DFT results

compound & space group & system & functional & remark & result & measured \\
\hline
Ge3Sn3N8 & C2 & - & MACE-MPA-0 (machine-learned potential) & - & volume 13.5 Å³ per atom & - \\
Sn$_2$CuAu & P$\bar{3}$m1 & (10$\bar{1}$0) facet, slab thickness = 14.9 Å & DFT-PBE & - & density of states within about 0.2 eV of the Fermi energy 0.417 states/eV per atom & - \\
rock-salt GaN & Fm$\bar{3}$m & - & DFT-PBEsol & - & volume 9.4 Å³ per atom & GaN (P63mc): volume = 11.52 Å³/atom (diffraction) \\
rhombohedral ordered In$_{0.6}$Ga$_{0.2}$Al$_{0.2}$As(11$\bar{2}$0) & R3m, No. 160 & 6.3 Å film & TPSS & - & calculated lowest direct bandgap 0.677 eV & - \\
ScGe$_2$SbS$_5$ & P3m1 & two-dimensional structure, 1 ML & rev-vdW-DF2 & - & energy of cleavage 0.37 J/m2 & - \\
MoRe & R-3m & (10-10) surface, 4.0 Å film & DFT-PBE & - & surface energy per unit area 2.85 J/m2 & - \\
perovskite LuLaO$_3$ & - & (001) facet, slab thickness = 8.7 Å & DFT-PBE & - & E$_{vac}$ − E$_{VBM}$ 5.20 eV & - \\
BiSbTe3 & P2/m & sheet, 2 layers & PBE+D3(BJ) & - & E$_{vac}$ − E$_{VBM}$ 4.80 eV & - \\
Hg$_3$Cd$_3$Se$_2$STe$_3$ & Cm & neutral $\mathrm{Te_{Hg}}$ defect (site 2 of 2), 36-atom cell, chemical potentials of the pure elements & PET-OMat-S (machine-learned potential) & - & E$_{form}$ 1.28 eV & - \\
β-quartz SiO$_2$ & - & - & HSE03 & - & calculated bandgap 7.22 eV & SiO2 (phase not stated): band gap = 9.0 eV (300 K) \\
orthorhombic TiLiPO$_5$ & - & neutral $\mathrm{v_{Li}}$ defect, 32 atoms per supercell & DFT (LDA) & - & average outward displacement of the defect's nearest neighbors 0.097 Å; maximum atomic displacement in the host lattice 0.143 Å & - \\
Al$_3$Cu & C2/m & neutral $\mathrm{Cu_{Al}}$ defect (next to 9 Al and 3 Cu), in the copper-rich limit, using a cell of 48 atoms & PET-MAD-S 1.6 (machine-learned potential) & - & E$_{form}$ -0.30 eV & - \\
MoW$_2$TaSi$_8$ & P2/m & neutral $\mathrm{v_{Si}}$ defect (next to 1 Mo, 5 Si, 2 Ta and 2 W), 24 atoms per supercell & DFT-r2SCAN & - & density of states within about 0.4 eV of the Fermi energy 0.334 states/eV per atom & - \\
TaSe$_2$ & - & two-dimensional structure & revPBE & - & work function Φ 5.32 eV & - \\
NiPtFe$_2$ & Pmmm & (110) facet, slab thickness = 6.4 Å & DFT-PBE & - & total magnetic moment per atom 1.74 μB/atom & - \\
Mg2Zn6S6SeTe & Cm & - & DFT-PBE & - & ΔE$_f$ -0.84 eV/atom & - \\
CNH$_6$F & R3m & two-dimensional structure, 2-layer slab & PBE+D3(BJ) & doubtful & E$_{vac}$ − E$_{VBM}$ 7.78 eV & - \\
WC-type MoN & P-6m2 & (11-20) surface, 7.1 Å film & DFT-PBEsol & - & mean nearest-neighbour distance 2.104 Å; slab thickness between the outermost nuclei 5.562 Å; shortest interatomic distance 2.056 Å & - \\
MoW$_2$NbSe$_8$ & Pmm2 & - & PBE+D3(BJ) & - & lattice parameter along the a axis 3.316 Å; b-axis lattice constant 12.62 Å; cell parameter along the c axis 5.748 Å & - \\
Mo$_3$SSe$_5$ & Cm & two-dimensional structure, 1 ML & PBE+D3(BJ) & doubtful & E$_{vac}$ − E$_{VBM}$ 5.26 eV & - \\
β-GaS & P63/mmc & - & DFT (LDA) & - & directional harmonic mean hole mass ⟨1/m$_h$*⟩⁻¹ 0.345 m_e & - \\
Ti$_2$SrBaO$_6$ & R3m & neutral $\mathrm{v_{Ti}}$ defect (site 2 of 2), 30 atoms per supercell & DFT-PBE & - & net magnetic moment of the simulation cell (spin only) 4 Bohr magnetons; largest local spin magnetic moment μ$_{spin}$ 0.730 Bohr magnetons & - \\
gray Se & - & $\mathrm{Sb_{Se}}$ defect, 1/27 substitution & PET-OMat-S (machine-learned potential) & - & substitutional energy -0.10 eV & - \\
WO3 & Pm-3m & neutral O vacancy, 32-atom cell & DFT-r2SCAN & doubtful: the moment doesn't fit the electron count, so bands are partly filled on this k-mesh & calculated maximum bandgap in the neighbourhood of the Fermi energy 0.898 eV; calculated energy gap between occupied and unoccupied states 0.000 eV & undoped WO3 (phase not stated): band gap = 2.7 eV (indirect, approximate) \\
AlIn$_4$N$_5$ & C2/m & - & PET-OMat-S (machine-learned potential) & without LO-TO splitting & highest Γ-point phonon frequency 564 cm-1 & - \\
TiSiO$_4$ & Pmc2$_1$ & - & DFT-PBEsol & doubtful & directional harmonic mean hole mass ⟨1/m$_h$*⟩⁻¹ 1.657 m_e & - \\
tetradymite-type Sb2SeTe2 & R-3m & sheet, 3 layers & PBE+D3(BJ) & - & energy of cleavage 0.46 J/m2 & - \\
cubic CdF$_2$ & - & (110) facet, slab thickness = 3.9 Å & DFT-PBE & - & surface energy per unit area 0.41 J/m2 & - \\
Ti & P6/mmm & (11-20) surface, 6.9 Å film & DFT-PBE & - & mean nearest-neighbour distance 2.662 Å; slab thickness between the outermost nuclei 4.453 Å; shortest interatomic distance 2.577 Å & - \\
galena (PbS) & Fm-3m & (110) surface, 10.4 Å film & DFT-PBE & doubtful & work function Φ 4.25 eV & PbS (Fm-3m): work function = 4.8 eV \\
Hf$_2$SrBaO$_6$ & I$\bar{4}$2m & (100) facet, slab thickness = 5.8 Å & DFT-PBEsol & - & E$_{vac}$ − E$_{VBM}$ 4.96 eV & - \\
D019 SnMg$_3$ & - & - & DFT-PBEsol & - & volume 22.1 Å³ per atom & - \\